Calculated properties

1T-hafnium disulfide [P-3m1, trigonal], under 3 GPa pressure
functional: r2SCAN+D3(BJ)
calculated lowest direct band-gap energy E_dir: 2.044 eV

CuMg2As2O8 [P-1]
functional: DFT-HSE06
maximum local spin moment: 0.747 μ_B

aluminum antimonide [P63/mmc, hexagonal], (0001) in-plane biaxial strain of -2%
functional: DFT-PBEsol
density of states within about 0.2 eV of the Fermi energy: 0.395 states/eV per atom
average electron speed at the Fermi level: 7.649 10⁵ m/s
average in-plane stress (tensile positive): -1.342 GPa

Nb4CuAl [I422]
functional: SCAN+rVV10
density of states within about 0.2 eV of the Fermi energy: 0.819 states/eV per atom

iron(III) tantalate [I-4m2, tetragonal], (001) in-plane biaxial strain of -1.2%
functional: r2SCAN+rVV10
V/N: 12 Å3/atom

Ta2HfB6 [P6/mmm]
functional: SCAN
density of states within about 0.2 eV of the Fermi energy: 0.248 states/eV per atom

magnesium sulfide [Pmmn, orthorhombic]
functional: DFT-r2SCAN
compression modulus: 43 GPa
lab value: MgS (Fm-3m): bulk modulus 78.9 GPa (powder, high-pressure equation of state)

HfPt2S2Se4 [C2/m, monoclinic]
functional: DFT (LDA)
calculated VBM–CBM gap: 0.6 eV

Hf2TiPt9 [P-3m1, trigonal], (0001) in-plane biaxial strain of -2.25%
functional: HISS
calculated VBM–CBM gap: 0.0 eV

hexagonal BaBr2 [P-62m]
functional: MACE-MPA-0+D3(BJ) (machine-learned potential)
heat of formation: -2.6 eV/atom
lab value: BaBr2 (Pnma): formation enthalpy -750 kJ/mol

NaCuC2 [P4/mmm, tetragonal], (110) in-plane biaxial strain of +1%
functional: DFT-PBEsol
min. optical phonon freq. at Γ (imag. as negative): 92.95 1/cm

ZrIn2Ga [I4/mmm, tetragonal], under 1 GPa pressure
functional: DFT-r2SCAN
ΔV/V: -1.048 %

ZrAu2Ga [Fm-3m, cubic], at the lattice parameters of ZrCu2Ga
functional: MS-PBEl
density of states within about 0.2 eV of the Fermi energy: 0.263 states/eV per atom

Mo2PtAu [Cmmm, orthorhombic]
functional: DFT-PBEsol
Poisson's ratio (Voigt–Reuss–Hill average): 0.303
polycrystalline P-wave velocity: 5.259 km/s
vt (polycrystal): 2.798 km/s
θD from the mean sound velocity: 374.4 K

Sr4La2AlInO2 [I4/mmm, tetragonal]
functional: DFT-HSE06
elastic stiffness coefficient c33: 98.20 GPa
elastic stiffness coefficient c44: 45.84 GPa
Poisson's ratio (Voigt–Reuss–Hill average): 0.204
polycrystalline P-wave velocity: 4.587 km/s
vt (polycrystal): 2.795 km/s
θD from the mean sound velocity: 306.3 K

Ag2Zn [Fmmm]
functional: DFT-HSE06
heat of formation: -0.1 eV/atom